Simulation summary

- GaAlAsP (Pm), 3 + 3 superlattice: GFN1-xTB (tight binding) mean atomic volume 22.2 Å³ per atom
- orthorhombic PtAu (Cmme), superlattice, 2/2 stacking: PBEsol mean atomic volume 16.1 Å³ per atom
- monoclinic SnPbSTe (Pm), superlattice, 1/1 stacking: PBE mean atomic volume 32.5 Å³ per atom
- hexagonal WSiC₂ (P6₃mc): MACE-MPA-0 (machine-learned potential) mean atomic volume 11.5 Å³ per atom
- wurtzite HgSe (P6₃mc): LDA mean atomic volume 28.2 Å³ per atom [expt.: HgSe (F-43m): volume 28.15 Å³/atom (diffraction)]
- tetragonal AgAu (P4/mmm), superlattice, 3/3 stacking: EAM (force field) mean atomic volume 17.0 Å³ per atom
- TaMo (Pm-3m), 1 + 1 superlattice: PBEsol mean atomic volume 16.3 Å³ per atom
- monoclinic ordered Ti₀.₅Zr₀.₅N (C2/m): r2SCAN mean atomic volume 10.9 Å³ per atom
- monoclinic Co₄NiPtCu₂ (P2/m), superlattice, 2/2 stacking: SevenNet-l3i5 (machine-learned potential) mean atomic volume 11.9 Å³ per atom
- orthorhombic Cs₂SnGeI₄Br₂ (Pmmm), superlattice, 2/2 stacking: PET-OMat-S (machine-learned potential) mean atomic volume 43.4 Å³ per atom
- SiGe (Pmma), 2 + 2 superlattice: PBEsol mean atomic volume 21.4 Å³ per atom
- trigonal Co₃Ni₃N₂ (P321), superlattice, 1/1 stacking: MACE-MPA-0 (machine-learned potential) mean atomic volume 9.5 Å³ per atom
- AlGaN2 (P3m1), 1 + 1 superlattice: PBEsol mean atomic volume 10.9 Å³ per atom
- hexagonal ordered Cd₀.₅Zn₀.₅Se (P6₃mc): PET-OMat-S (machine-learned potential) mean atomic volume 26.7 Å³ per atom
- Ti2Zr2SiGe (Amm2), 1 + 1 superlattice: r2SCAN mean atomic volume 18.1 Å³ per atom
- 1T-NiTe₂: PBEsol mean atomic volume 21.8 Å³ per atom [expt.: volume 22.94 Å³/atom (diffraction)]
- LiCdB2 (P-6m2), 3 + 3 superlattice: PBEsol mean atomic volume 12.1 Å³ per atom
- orthorhombic Co₃Pd (Imm2): SevenNet-l3i5 (machine-learned potential) mean atomic volume 12.3 Å³ per atom
- monoclinic PtNiSiGe (P2₁), superlattice, 2/2 stacking: LDA mean atomic volume 13.8 Å³ per atom
- TaNbC2 (Pmm2): r2SCAN mean atomic volume 11.6 Å³ per atom
- orthorhombic In₂GaAlSb₂As₂ (Pmm2), superlattice, 2/2 stacking: r2SCAN mean atomic volume 28.7 Å³ per atom
- orthorhombic Ti₂AlSb (Pmmm): PET-OMat-S (machine-learned potential) mean atomic volume 17.8 Å³ per atom
- rutile WO₂: PBE+D3(BJ)-ATM mean atomic volume 11.1 Å³ per atom [expt.: WO2 (P21/c): volume 11.09 Å³/atom (diffraction)]
- rhombohedral InGaO₃ (R3c): PBEsol mean atomic volume 11.1 Å³ per atom [expt.: InGaO3 (P63/mmc): volume 11.42 Å³/atom (diffraction)]
- NiPtFe2 (P4/mmm), 1 + 1 superlattice: PBE mean atomic volume 12.7 Å³ per atom
- orthorhombic ordered TaGe₀.₂₅Si₁.₇₅ (Imm2): PBEsol mean atomic volume 14.6 Å³ per atom
- trigonal TaNbCN (P3m1): r2SCAN mean atomic volume 11.2 Å³ per atom
- orthorhombic Cu₂RhNiAl₄ (Pmm2): r2SCAN mean atomic volume 12.7 Å³ per atom
- AlAg (P4/mmm), 3 + 3 superlattice: EAM (force field) mean atomic volume 16.8 Å³ per atom [expt.: AlAg (R-3m): volume 17.18 Å³/atom (diffraction)]
- trigonal LaYO₃ (P3m1): MACE-MPA-0 (machine-learned potential) mean atomic volume 15.3 Å³ per atom
- trigonal In₂Ga₄AsPSb₄ (P3m1), superlattice, 2/2 stacking: PBEsol mean atomic volume 28.0 Å³ per atom
- Cu4O2SeS (P21), 2 + 2 superlattice: PBEsol mean atomic volume 14.2 Å³ per atom